{"formula": "Au8ScTa", "sg": "P4/m, No. 83", "xc": "HSEsol", "calculated energy band gap [eV]": 0.00}
{"formula": "N2STe2Y4", "sg": "C2/m, No. 12", "case": "uniaxial [001] strain of +0.8%", "xc": "HSE06 hybrid DFT", "calculated energy band gap [eV]": 1.58}
{"formula": "ordered Cs0.5Rb0.5NaCdO2", "sg": "C2, No. 5", "case": "(001) biaxial strain, ε = +2.4%", "xc": "HSE06 hybrid DFT", "calculated energy band gap [eV]": 2.59}
{"formula": "ClHLi2", "sg": "R-3m, No. 166", "case": "(0001) biaxial strain, ε = +1%", "xc": "DFT (PBEsol)", "calculated energy band gap [eV]": 3.85}
{"formula": "Sc2BiSbSe6", "sg": "Cm", "xc": "r2SCAN+rVV10+SOC", "calculated energy band gap [eV]": 0.56}
{"formula": "Co2TaTi5", "sg": "P-4m2, No. 115", "xc": "HSE06 hybrid DFT", "calculated energy band gap [eV]": 0.00}
{"formula": "CoP2O6", "sg": "P-31m", "xc": "HSE06 hybrid DFT", "remark": "not the ground state", "calculated energy band gap [eV]": 4.84}
{"formula": "Bi2CN2O2", "sg": "P-3m1", "xc": "HSE06 hybrid DFT", "calculated energy band gap [eV]": 2.92}
{"formula": "tantalum digermanide", "sg": "Pnma, No. 62", "case": "uniaxial [100] strain of +1.5%", "xc": "HISS", "calculated energy band gap [eV]": 0.00, "experiment": "unstrained TaGe2 (C40, P6222): band gap 0 eV (a metal, no gap)"}
{"formula": "Co2Se3", "sg": "P21/m", "case": "+0.5% uniaxial strain along [001]", "xc": "AM05", "calculated energy band gap [eV]": 0.00}
{"formula": "Ag2Cl6NaP", "sg": "R3, No. 146", "xc": "r2SCAN+D3(BJ)", "calculated energy band gap [eV]": 2.62}
{"formula": "Ca2MoO8Se", "sg": "I-4, No. 82", "case": "under +5.4% shear between [110] and [001]", "xc": "HSE06 hybrid DFT", "calculated energy band gap [eV]": 5.52}
{"formula": "C8H5ClN4", "sg": "P-1, No. 2", "case": "at 1.5 GPa", "xc": "rVV10", "calculated energy band gap [eV]": 2.39}
{"formula": "C3Te8", "sg": "P-1", "case": "at 1 GPa", "xc": "r2SCAN meta-GGA", "calculated energy band gap [eV]": 0.31}
{"formula": "C10H20N6NiO8S2", "sg": "P-1, No. 2", "case": "at 1 GPa", "xc": "MS-B86bl", "calculated energy band gap [eV]": 1.82}
{"formula": "InPbSb", "sg": "R3m, No. 160", "xc": "r2SCAN meta-GGA", "calculated energy band gap [eV]": 0.00}
{"formula": "Mn2MoN", "sg": "R-3m, No. 166", "xc": "HSE06 hybrid DFT", "remark": "not the ground state", "calculated energy band gap [eV]": 0.00}
{"formula": "GeO8Si2Ti", "sg": "Pm, No. 6", "xc": "HSE06 hybrid DFT", "calculated energy band gap [eV]": 3.00}
{"formula": "SnIn2Se4", "sg": "R3m", "case": "R3m order with 10% unlike pairs", "xc": "rev-vdW-DF2", "calculated energy band gap [eV]": 0.00}
{"formula": "MoPd4", "sg": "I4/m, No. 87", "case": "(001) biaxial strain, ε = +1%", "xc": "vdW-DF3-opt2", "calculated energy band gap [eV]": 0.00}
{"formula": "Hg3S2Se", "sg": "P63mc", "case": "at 2 GPa", "xc": "DFT (PBEsol)", "calculated energy band gap [eV]": 0.00}
{"formula": "BiPS4Te2", "sg": "P1, No. 1", "case": "at 2 GPa", "xc": "TASK", "remark": "doubtful: the cells may differ in a second way, such as a distortion that only some of them made, so their differences needn't come from the stated change", "calculated energy band gap [eV]": 1.45}
{"formula": "γ-iron disilicide", "case": "(111) biaxial strain, ε = +1%", "xc": "r2SCAN meta-GGA", "calculated energy band gap [eV]": 0.00, "experiment": "unstrained FeSi2 (β, Cmce): band gap 0.85 eV (direct)"}
{"formula": "Co8Mn4Ta3V", "sg": "Pm-3m, No. 221", "case": "(111) biaxial strain, ε = +1.5%", "xc": "optB86b-vdW", "calculated energy band gap [eV]": 0.00}
{"formula": "GeNb2", "sg": "I4/mcm, No. 140", "xc": "r2SCAN+SOC", "calculated energy band gap [eV]": 0.00, "experiment": "GeNb2 (phase not stated): band gap 0 eV (a metal, no gap)"}
{"formula": "Au4Mn2Ni3", "sg": "C2/m, No. 12", "xc": "HISS", "calculated energy band gap [eV]": 0.00}
{"formula": "Ta7Ti", "sg": "P4/mmm, No. 123", "xc": "r2SCAN meta-GGA", "calculated energy band gap [eV]": 0.00}
{"formula": "Ir6ScV", "sg": "P4/mmm, No. 123", "xc": "TPSS", "calculated energy band gap [eV]": 0.00}
{"formula": "palmierite-type barium orthovanadate", "case": "(0001) biaxial strain, ε = +2%", "xc": "HSE06 hybrid DFT", "calculated energy band gap [eV]": 5.42, "experiment": "unstrained Ba3V2O8 (R-3m): band gap 3.57 eV (powder, UV-vis diffuse reflectance)"}
{"formula": "Hf2N", "sg": "I41/amd", "case": "+2.4% uniaxial strain along [110], other dimensions held", "xc": "r2SCAN meta-GGA", "calculated energy band gap [eV]": 0.00}
{"formula": "Co2Cu4Pt", "sg": "Imm2, No. 44", "xc": "HSE06 hybrid DFT", "calculated energy band gap [eV]": 0.00}
{"formula": "Ag2Mn3Rh", "sg": "Pm, No. 6", "xc": "HSE06 hybrid DFT", "calculated energy band gap [eV]": 0.00}